Q: What does DFT (r2SCAN) give for Li$_{2}$NiMn$_{3}$O$_{8}$ (R$\bar{3}$m, no. 166) (remark: not the ground state)?
A: The largest atomic spin magnetic moment is 2.574 μB.
Measurements on LiNi0.5Mn1.5O4 (cation-ordered cubic spinel, P4332) find an ordered moment of 2.8 μB (for Mn, 5 K, neutron powder diffraction).

Q: What does DFT (PBE) give for ZrGe$_{3}$O$_{8}$ (Pm, no. 6) (remark: doubtful)?
A: The direction-averaged hole mass m$_{h}$ (harmonic mean) is 7.418 m0.

Task: estimate the PBE+D3(BJ) result for LiBiBr$_{4}$ (C2/m, no. 12).
Answer: effective mass of electrons 0.56 m0

Q: What does DFT (r2SCAN) give for ZrHfCN (R3m)?
A: The mean density of states in a window of roughly ±0.2 eV centred on E$_{F}$ is 0.223 states/eV per atom and the average electron speed at the Fermi level is 8.994 10⁵ m/s.

Q: What does PET-OMat-S (machine-learned potential) give for Fe$_{2}$Pt$_{3}$Ni$_{3}$ (P$\bar{4}$m2, no. 115) (-2% biaxial strain in the (001) plane)?
A: The volume per atom is 12.5 Å³ per atom.

Task: estimate the DFT (PBE) result for CoNiTe$_{2}$ (P$\bar{3}$m1, no. 164).
Answer: volume per atom 18.1 Å³ per atom

Task: estimate the WC result for zinc-blende GaN.
Answer: volume per atom 11.4 Å³ per atom
Measurements on GaN (P63mc) find a volume of 11.52 Å³/atom (diffraction).

Task: estimate the MACE-MPA-0 (machine-learned potential) result for In3P2Sb (I-4m2).
Answer: Hill-averaged shear modulus G$_{H}$ 22.49 GPa, Hill Young's modulus E$_{H}$ 59.49 GPa, elastic tensor component C$_{11}$ 90.44 GPa, elastic tensor component C$_{12}$ 32.08 GPa, elastic tensor component C$_{13}$ 45.85 GPa and elastic tensor component C$_{33}$ 74.69 GPa

Q: What does DFT (r2SCAN) give for a free-standing 2D crystal of CsF (remark: doubtful)?
A: The direction-averaged hole mass m$_{h}$ (harmonic mean) is 1.392 m0.

Task: estimate the HSE06@PBE result for GeSi2O6 (C222) (+1.2% biaxial strain in the (001) plane).
Answer: calculated minimum direct band gap 6.595 eV

Task: estimate the PBE+D3(BJ) result for WS$_{2}$ (P$\bar{3}$m1, no. 164).
Answer: D$_{calc}$ 7.968 g/cm³, mean nearest-neighbour (NN) spacing 2.420 angstrom, a-axis length 3.181 angstrom, lattice parameter c 5.895 angstrom and closest interatomic contact involving tungsten 2.420 angstrom
Experimentally, WS2 (P63/mmc) has a density of 7.6 g/cm³.

Task: estimate the rev-vdW-DF2 result for orthorhombic GeS (Pnma) (+2% uniaxial strain along [010], other dimensions held).
Answer: mean nearest-neighbour (NN) spacing 2.452 angstrom, shortest Ge–neighbor distance in the first coordination shell 2.452 angstrom and distance from germanium to the furthest atom in its first coordination sphere 2.487 angstrom